When CuO8Zn7 (P4/mmm, tetragonal) is calculated with LDA, the net magnetization is 0.00 μB/atom. We ran HSE06 on MoNiO4 (Cmcm, orthorhombic) (spin spiral, turn angle 90°) and found that its net magnetization is 0.00 μB/atom. We ran LDA on CrAl3 (I4/mmm) (remark: not the ground state) and found that its net magnetization is 0.56 μB/atom. When Al8Fe4Ti (I4/mmm, tetragonal) (pressure: 5 GPa) is calculated with r²SCAN (remark: doubtful), the net magnetization is 0.43 μB/atom. When CsI6MnSc (P312, trigonal) (under biaxial strain of +3% in the (0001) plane) is calculated with B1WC, the net magnetization is 0.56 μB/atom. When O6RuTi2 (P312, trigonal) (cell parameters taken from TaTi2O6) is calculated with GGA-PBEsol, the net magnetization is 0.22 μB/atom. We ran LDA (VWN) on FeCo5Ga2 (I4/mmm) (+2% uniaxial strain along [100]) and found that its net magnetization is 1.10 μB/atom. In experiments on FeLaO3 (orthorhombic perovskite, Pnma), the saturation moment per atom is 0.0088 μB (single crystal, in a saturating field, weak ferromagnetic moment of canted antiferromagnet). We ran HSE06 on FeLaO3 (R-3c, rhombohedral) (parallel (FM) spin order) and found that its net magnetization is 1.00 μB/atom. When GeMnO8Sb2 (Cmmm, orthorhombic) is calculated with optB88-vdW (remark: not the ground state), the net magnetization is 0.40 μB/atom. We ran LDA on MnPd8 (I4/mmm, tetragonal) and found that its net magnetization is 0.52 μB/atom. When Ag3AuCo3Rh (P-4m2, tetragonal) is calculated with r²SCAN (remark: doubtful: it relaxed to a cell whose proportions differ from the given one's by over 8%), the net magnetization is 0.85 μB/atom. When Se2Te4VW2 (P3m1, trigonal) is calculated with rVV10, the net magnetization is 0.11 μB/atom. When Cr2PdS6 (P-31m) (at 2 GPa) is calculated with r²SCAN, the net magnetization is 0.51 μB/atom. When Sr3Fe2O4Cl2 (I4/mmm) is calculated with BEEF-vdW, the net magnetization is 0.62 μB/atom. We ran LDA on Mn2Mo2Cr3Ru (Pmmm) and found that its net magnetization is 0.34 μB/atom. When Fe6Ni7Pt (P4/mmm, tetragonal) is calculated with BEEF-vdW, the net magnetization is 1.44 μB/atom. When unstrained Fe3Ge (cubic L1_2 (ε1), Pm-3m) is measured, the saturation moment per atom is 1.65 μB (0 K). When L12 Fe3Ge (uniaxial strain ∥ [001]: -1%) is calculated with r²SCAN, the net magnetization is 1.96 μB/atom. We ran HLE17 on BaNiO5Yb2 (Immm, orthorhombic) (uniaxial strain ∥ [001]: +1.5%) (remark: 4f moments left out) and found that its net magnetization is 0.22 μB/atom. As measured, Cl2Fe (R-3m) has a saturation moment per atom of 1.467 μB (single crystal, in a saturating field, 4.2 K, saturation magnetisation above the metamagnetic transition). We ran HISS on Cl2Fe (P2_1, monoclinic) (remark: not the ground state) and found that its net magnetization is 0.00 μB/atom. We ran r²SCAN on NiPtRh (P3m1, trigonal) and found that its net magnetization is 0.75 μB/atom. We ran GGA-PBEsol on CoNi3Pd (Imm2, orthorhombic) (+2.4% [001] uniaxial strain, lateral dimensions fixed) and found that its net magnetization is 0.81 μB/atom. We ran GGA-PBEsol on CoIr3 (C2/m, monoclinic) (spin spiral, turn angle 120°) (remark: doubtful) and found that its net magnetization is 0.00 μB/atom. When Co3Fe2Pd4 (C2/m, monoclinic) is calculated with r²SCAN, the net magnetization is 1.50 μB/atom. We ran r²SCAN on ordered La2Zr1.5Ti0.5BiSb (C2, monoclinic) (remark: doubtful) and found that its net magnetization is 0.37 μB/atom. When Cl6CsRuTl (F-43m, cubic) is calculated with r²SCAN, the net magnetization is 0.22 μB/atom. When Al4Co2Fe (I4mm, tetragonal) is calculated with r2SCAN+SOC, the net magnetization is 0.50 μB/atom. When NiO2Zn (Pmmm, orthorhombic) is calculated with WC, the net magnetization is 0.00 μB/atom. In experiments on HfFe2 (Fd-3m), the saturation moment per atom is 0.973 μB (MgCu2 type). We ran r2SCAN+rVV10 on C15 HfFe2 (Fd-3m) and found that its net magnetization is 1.24 μB/atom. When Hf3VCo4 (P4/mmm) (-1% biaxial strain in the (001) plane) is calculated with GGA-PBEsol, the net magnetization is 0.42 μB/atom. When H4FeO2Br2 (C2/m) (spins parallel) is calculated with WC, the net magnetization is 0.44 μB/atom. When Fe8MnPdPt2 (Amm2, orthorhombic) (shear strain of +6.75% between the [001] and [010] directions) is calculated with r2SCAN+rVV10 (remark: not the ground state), the net magnetization is 2.39 μB/atom. We ran PBEsol+SOC on TiMoReS6 (P3m1) and found that its net magnetization is 0.03 μB/atom.